First-principles data

RbNaS (P4/nmm, no. 129) was studied in DFT-PBEsol, where its V/N equals 27.2 Å³ per atom. As measured, it has a volume of 27.78 Å³/atom (diffraction).

Within PET-OMAD-S (machine-learned potential), Zr10CrSb5 (I422, no. 97) is found to have a V/N of 21.0 Å³ per atom.

Within MACE-MPA-0 (machine-learned potential), Li4Ag2ZnSi (R3m) is found to have a V/N of 15.2 Å³ per atom.

NbP (I4_1md, no. 109) was studied in DFT-r2SCAN, where its V/N equals 16.1 Å³ per atom.

Within DFT (LDA), α-MoO3 (Pnma, no. 62) is found to have a V/N of 11.9 Å³ per atom. In the lab, it shows a volume of 12.69 Å³/atom (diffraction).

Hf2ZrTiSe8 (P-3m1) (-2.4% biaxial strain in the (0001) plane) was studied in r2SCAN+D3(BJ), where its V/N equals 23.5 Å³ per atom.

Within PBE+D3, Ag2Se (I4/mmm) is found to have a V/N of 21.6 Å³ per atom. Experimentally, Ag2Se (P212121) has a volume of 19.80 Å³/atom (diffraction).

Within rSCAN, ordered Sc0.25In0.25Al0.5N (P3m1, no. 156) (-2.25% (11-20) biaxial strain) is found to have a V/N of 12.3 Å³ per atom.

Within AM05, RbSbF6 (R-3, no. 148) is found to have a V/N of 17.8 Å³ per atom.

Within DFT (LDA), TaVS5 (I4mm) is found to have a V/N of 30.3 Å³ per atom.

ordered AlP0.25As0.75 (Pmm2, no. 25) (+1.5% (001) biaxial strain) was studied in RPBE, where its V/N equals 23.7 Å³ per atom.

Within PET-OMat-S (machine-learned potential), CsO (Immm, no. 71) (+1% [001] uniaxial strain) is found to have a V/N of 27.6 Å³ per atom. Experimentally, unstrained CsO (Immm) has a volume of 26.11 Å³/atom (diffraction).